## Al<sub>2</sub>MgO<sub>4</sub> spinel [Fd-3m, No. 227]
PBEsol results
remark: without LO-TO splitting
ω<sub>max</sub>(Γ): 743 cm-1
observed: highest zone-centre phonon 768 cm⁻¹ (cubic spinel, single crystal, confocal Raman)